{"formula": "gamma-gallium selenide", "case": "+2% strain along [1-100], no Poisson relaxation", "xc": "SevenNet-l3i5+D3(BJ) (machine-learned potential)", "remark": "without LO-TO splitting", "top zone-centre optical mode [1/cm]": 281, "lab value": "unstrained GaSe (γ, R3m): highest zone-centre phonon 307.4 cm⁻¹ (single crystal, 298 K, A1 mode, Raman scattering)"}
{"formula": "stannite-type Cu2CdSiTe4", "xc": "LDA", "remark": "without LO-TO splitting", "top zone-centre optical mode [1/cm]": 357}
{"formula": "HfAlC2", "sg": "P4/mmm, #123", "xc": "SevenNet-0 (machine-learned potential)", "remark": "without LO-TO splitting", "top zone-centre optical mode [1/cm]": 802}
{"formula": "cubic Laves phase TaCr2", "xc": "PBEsol", "remark": "without LO-TO splitting", "top zone-centre optical mode [1/cm]": 421}
{"formula": "BaPdInZn2", "sg": "I4mm, #107", "xc": "HSE06", "remark": "without LO-TO splitting", "top zone-centre optical mode [1/cm]": 155}
{"formula": "CoNiCuSn2", "sg": "P3m1, #156", "xc": "CHGNet 0.3.0 (machine-learned potential)", "remark": "without LO-TO splitting", "top zone-centre optical mode [1/cm]": 211}
{"formula": "CdBe3Se3Te", "sg": "R3m", "xc": "PBEsol", "remark": "without LO-TO splitting", "top zone-centre optical mode [1/cm]": 534}
{"formula": "wolframite-type magnesium tungstate", "sg": "P2/c, #13", "case": "(001) plane strained biaxially by +1%", "xc": "r2SCAN", "remark": "without LO-TO splitting", "top zone-centre optical mode [1/cm]": 912, "lab value": "unstrained MgWO4 (wolframite, P2/c): highest zone-centre phonon 916.8 cm⁻¹ (298 K, highest Raman-active mode, Ag; infrared modes not listed, Raman spectroscopy)"}
{"formula": "Mg2ScNi3", "sg": "P4/mmm", "xc": "PBEsol", "remark": "without LO-TO splitting", "top zone-centre optical mode [1/cm]": 328}
{"formula": "Sn4F4I3Br", "sg": "Cm, #8", "xc": "r2SCAN+rVV10", "remark": "without LO-TO splitting", "top zone-centre optical mode [1/cm]": 345}
{"formula": "AlGa2AsO7", "sg": "Cm", "case": "on the lattice of AlGa2PO7", "xc": "r2SCAN", "remark": "without LO-TO splitting", "top zone-centre optical mode [1/cm]": 1042}
{"formula": "TiIr2Al", "sg": "I4/mmm, #139", "xc": "PBEsol", "remark": "without LO-TO splitting", "top zone-centre optical mode [1/cm]": 342}
{"formula": "LiSePS", "sg": "Pm, #6", "xc": "vdW-DF2", "remark": "without LO-TO splitting", "top zone-centre optical mode [1/cm]": 478}
{"formula": "Mg5CdPt4Au2", "sg": "I4/mmm, #139", "xc": "HSE06", "remark": "without LO-TO splitting", "top zone-centre optical mode [1/cm]": 312}
{"formula": "Cu3Au-type CrPt3", "xc": "r2SCAN", "remark": "without LO-TO splitting", "top zone-centre optical mode [1/cm]": 210}
{"formula": "ordered PbS0.5Te0.5", "sg": "I-42d, #122", "xc": "r2SCAN", "remark": "without LO-TO splitting", "top zone-centre optical mode [1/cm]": 184}
{"formula": "α-Bi2SeO5", "case": "ε_[001] = +0.8%, uniaxial", "xc": "rVV10", "remark": "without LO-TO splitting", "top zone-centre optical mode [1/cm]": 743}
{"formula": "CsCaCO3F", "sg": "P-6m2, #187", "xc": "PBEsol", "remark": "without LO-TO splitting", "top zone-centre optical mode [1/cm]": 1461}
{"formula": "CsLiGeF6", "sg": "P312, #149", "case": "(0001) plane strained biaxially by -1.5%", "xc": "r2SCAN", "remark": "without LO-TO splitting", "top zone-centre optical mode [1/cm]": 614}
{"formula": "A15 Ta3Au", "case": "(001) plane strained biaxially by -1%", "xc": "HSE06", "remark": "without LO-TO splitting", "top zone-centre optical mode [1/cm]": 255}
{"formula": "CaHN", "sg": "Pnma, #62", "xc": "PBEsol", "remark": "without LO-TO splitting", "top zone-centre optical mode [1/cm]": 3231}
{"formula": "WRh4", "sg": "I4/m, #87", "case": "in the unit cell of CrRh4", "xc": "PET-OMat-S (machine-learned potential)", "remark": "without LO-TO splitting", "top zone-centre optical mode [1/cm]": 237}
{"formula": "Hf2GaSb3", "sg": "P-4m2", "case": "at 6 GPa", "xc": "HSE06", "remark": "without LO-TO splitting", "top zone-centre optical mode [1/cm]": 220}
{"formula": "Heusler TiCu2Al", "case": "+3% strain along [110], no Poisson relaxation", "xc": "HISS", "remark": "without LO-TO splitting", "top zone-centre optical mode [1/cm]": 296}
{"formula": "Mn2GeS4", "sg": "I-42m, #121", "case": "in the unit cell of Mn2GeSe4", "xc": "r2SCAN", "remark": "doubtful: it relaxed to a cell whose proportions differ from the given one's by over 8%; without LO-TO splitting", "top zone-centre optical mode [1/cm]": 346}
{"formula": "NbNiPt", "sg": "C2/c, #15", "xc": "HSE06", "remark": "without LO-TO splitting", "top zone-centre optical mode [1/cm]": 277}
{"formula": "PbZn2Te3", "sg": "Imm2, #44", "xc": "GAM", "remark": "without LO-TO splitting", "top zone-centre optical mode [1/cm]": 147}
{"formula": "CoSiN2", "sg": "P63/mmc, #194", "case": "in the unit cell of CoCN2", "xc": "vdW-DF2", "remark": "without LO-TO splitting", "top zone-centre optical mode [1/cm]": 1268}
{"formula": "BaCrNiAs2", "sg": "I-4m2, #119", "case": "at p = 16 GPa", "xc": "SevenNet-l3i5 (machine-learned potential)", "remark": "doubtful: it relaxed to a cell whose proportions differ from the given one's by over 8%; without LO-TO splitting", "top zone-centre optical mode [1/cm]": 274}
{"formula": "Zr6Ta3Ir2Rh", "sg": "Cmmm, #65", "xc": "PET-OMAD-S (machine-learned potential)", "remark": "without LO-TO splitting", "top zone-centre optical mode [1/cm]": 209}
{"formula": "InVO4", "sg": "Cmcm", "case": "+1.5% shear strain between [010] and [001]", "xc": "PET-OMat-S (machine-learned potential)", "remark": "without LO-TO splitting", "top zone-centre optical mode [1/cm]": 896, "lab value": "unstrained InVO4 (Cmcm): highest zone-centre phonon 918 cm⁻¹ (Raman)"}
{"formula": "NiAs-type AlAs", "sg": "P63/mmc", "case": "-1.2% biaxial strain in the (0001) plane", "xc": "HSE06", "remark": "without LO-TO splitting", "top zone-centre optical mode [1/cm]": 401, "lab value": "unstrained AlAs (zinc blende, F-43m): highest zone-centre phonon 363 cm⁻¹ (Raman)"}